According to PBE, the (10-10) surface of hcp lutetium (15.2 Å thick) has a WF of 3.47 eV. As measured, Lu (P63/mmc) has a work function of 3.3 eV (experimental value quoted from Michaelson's 1977 compilation).
According to PBEsol, the (11-20) surface of palladium(II) selenide (space group P6_3/mmc) (7.6 Å thick) has a WF of 5.07 eV.
According to PBE, the (111) surface of molybdenum (10.0 Å thick) has a WF of 4.01 eV. Experiment gives it a work function of 4.55 eV (bcc, single crystal, (111) face).
According to PBE, the (11-20) surface of TaGe2Sb (space group R3m) (7.3 Å film) has a WF of 4.52 eV.